DFT results

* C20H16Br2 in P-1, triclinic, pressurized to 6 GPa: HSE06+D3 calculated smallest valence-to-conduction band gap at the same k-point 4.002 eV, hole effective mass (harmonic mean over directions) 1.921 m₀
* NaZn4As3 in R-3m, rhombohedral, uniaxially strained by +1.6% along [11-20], zero transverse strain: hybrid DFT (HSE06) calculated smallest valence-to-conduction band gap at the same k-point 0.696 eV, ΔE vs. the undeformed cell 1.691 meV atom⁻¹, longitudinal stress in uniaxial tension (+) or compression (−) 1.858 GPa
* Au3NbSe3Te in R3m, rhombohedral: SCAN calculated smallest valence-to-conduction band gap at the same k-point 1.175 eV
* AuAgCl6 in P312: PBEsol0 (remark: doubtful) calculated smallest valence-to-conduction band gap at the same k-point 1.884 eV
* CdIn2O4 in R3m: WC calculated smallest valence-to-conduction band gap at the same k-point 0.316 eV
* CaSnZn2O4 in Pmm2, orthorhombic: hybrid DFT (HSE06) calculated smallest valence-to-conduction band gap at the same k-point 2.877 eV
* Cd3HgS4 in Amm2, +0.75% biaxial strain in the (010) plane: DD-PBE0 calculated smallest valence-to-conduction band gap at the same k-point 1.600 eV, median optical excitation energy 6.171 eV
* Ag2MgSiTe4 in I-4, tetragonal: B3LYP calculated smallest valence-to-conduction band gap at the same k-point 2.079 eV
* BiSeI in P21/m, monoclinic, ε_biax = +1% in the (100) plane: LAK calculated smallest valence-to-conduction band gap at the same k-point 1.974 eV; vs experiment: BiSeI (Pnma): smallest direct gap = 1.39 eV (film, room-temperature photoluminescence peak)
* Ba2LaNbO6 in Fm-3m: DFT-PBEsol calculated smallest valence-to-conduction band gap at the same k-point 3.137 eV
* Sr2HfSe4 in I4/mmm, tetragonal, using the Ba2HfSe4 cell parameters: HSEsol calculated smallest valence-to-conduction band gap at the same k-point 1.345 eV
* POCl3 in Pmn21: DD-PBE0 calculated smallest valence-to-conduction band gap at the same k-point 9.273 eV
* Hg2Zn5S7 in R3m, rhombohedral: hybrid DFT (HSE06) calculated smallest valence-to-conduction band gap at the same k-point 1.394 eV, hole effective mass (harmonic mean over directions) 0.510 m₀
* orthorhombic Bi2Se3 in Pnma, +1.5% biaxial strain in the (001) plane, other dimensions held: evGW0@r²SCAN (remark: doubtful: the step to a band edge, which was taken from another method's bands, may not hold here) calculated smallest valence-to-conduction band gap at the same k-point 1.465 eV; vs experiment: unstrained Bi2Se3 (R-3m): band gap = 0.3 eV (298 K)
* Ga4BP5 in R3m, rhombohedral, pressurized to 9 GPa: hybrid DFT (HSE06) calculated smallest valence-to-conduction band gap at the same k-point 1.581 eV, hole effective mass (harmonic mean over directions) 0.248 m₀
* ScSb3Se4TeS in Pm, at 3 GPa: rev-vdW-DF2 (remark: doubtful: the gap is so narrow that the bands may be crossed or inverted) calculated smallest valence-to-conduction band gap at the same k-point 0.411 eV
* inverse perovskite Ca3SnO: GW (G₀W₀@r²SCAN) calculated smallest valence-to-conduction band gap at the same k-point 0.791 eV
* InVO4 in I41/a, +4.5% shear strain between [100] and [001]: hybrid DFT (HSE06) calculated smallest valence-to-conduction band gap at the same k-point 3.360 eV, ΔE vs. the undeformed cell 1.983 meV atom⁻¹, shear stress 1.294 GPa
* AgNCO in R3m: DD-RSH-CAM calculated smallest valence-to-conduction band gap at the same k-point 5.472 eV
* C3H3BrN2S3 in P21/m, monoclinic, ε_biax = -1.5% in the (001) plane: HSE06+D3(BJ) calculated smallest valence-to-conduction band gap at the same k-point 2.295 eV
* CdSbO2F in P21/m, monoclinic, -1% uniaxial deformation along [010]: HSE06+D3 calculated smallest valence-to-conduction band gap at the same k-point 3.164 eV, hole effective mass (harmonic mean over directions) 0.797 m₀, ΔE vs. the undeformed cell 0.474 meV atom⁻¹, longitudinal stress in uniaxial tension (+) or compression (−) -0.999 GPa
* LiLuO2 in I41/amd, tetragonal, ε_biax = +0.75% in the (110) plane: hybrid DFT (HSE06) calculated smallest valence-to-conduction band gap at the same k-point 5.675 eV
* Ge4Se3Te in Pm, monoclinic: ωB97X calculated smallest valence-to-conduction band gap at the same k-point 4.571 eV
* La2SnBr2 in R-3m, rhombohedral, using the La2SnI2 cell parameters: CAM-B3LYP calculated smallest valence-to-conduction band gap at the same k-point 3.974 eV